Compound & Space group & System & Functional & Remark & Result & experimental value \\
\hline
LaScCu2O2Te2 & P4mm & on the lattice of LaYCu2O2Te2 & HSE06 & - & theoretical smallest direct gap 1.591 eV & - \\
InGa$_2$AlP$_4$ & #121 & - & PBEsol & - & theoretical smallest direct gap 1.484 eV & - \\
ZnS & #156 & +2% biaxial strain in the (10-10) plane, other dimensions held & HSE06 & - & theoretical smallest direct gap 3.050 eV; energy relative to the unstrained cell 8.420 meV/atom; mean in-plane stress, positive in tension 3.236 GPa & unstrained ZnS (zincblende, F-43m): band gap = 3.54 eV (300 K, direct) \\
HfSn2S5Se & Cm & -4.5% uniaxial strain along [001] & r2SCAN+D3(BJ) & - & theoretical smallest direct gap 1.224 eV & - \\
ilmenite CdSnO$_3$ & - & - & DD-r2SCANH & - & theoretical smallest direct gap 3.830 eV & band gap = 3.07 eV (ilmenite) \\
SnGe3Si6 & I-4m2 & - & HISS & - & theoretical smallest direct gap 1.056 eV & - \\
antifluorite Mg$_2$Si & - & +1.5% shear strain between [001] and [110] & HSE12 & - & theoretical smallest direct gap 2.725 eV & unstrained Mg2Si (Fm-3m): smallest direct gap = 2.17 eV \\
RbSnP & #156 & - & LAK & - & theoretical smallest direct gap 1.031 eV & - \\
cubic double perovskite Sr$_2$AlTaO$_6$ & - & +3% biaxial strain in the (110) plane & BLYP & - & theoretical smallest direct gap 3.438 eV & - \\
ordered In$_{0.75}$Al$_{0.25}$Sb & #156 & - & HSE06 & - & theoretical smallest direct gap 0.699 eV & - \\
Ca4Ga6O13 & I-43m & - & HSE12s & - & theoretical smallest direct gap 5.229 eV; shear modulus (Hill average) 31.26 GPa; Young's modulus (Hill average) 84.78 GPa; elastic constant C11 133.6 GPa; elastic constant C12 80.53 GPa; elastic constant C44 34.87 GPa & - \\
HgAlTlSnBr$_4$ & #8 & - & HSE06 & - & theoretical smallest direct gap 1.768 eV & - \\
Rb3WO3F3 & R3 & - & LDA & - & theoretical smallest direct gap 4.485 eV & - \\
GaSb & #136 & - & LDA & doubtful: the gap is so narrow that the bands may be crossed or inverted & theoretical smallest direct gap 0.192 eV & GaSb (F-43m): band gap = 0.8 eV (80 K, optical absorption edge) \\
Zr$_3$Si$_4$C$_7$ & #160 & - & HSE12s+SOC & - & theoretical smallest direct gap 1.497 eV; hole mass (harmonic mean over directions) 1.727 m_e & - \\
AlSbSiSe & #156 & - & HSE06+D3(BJ) & - & theoretical smallest direct gap 1.726 eV & - \\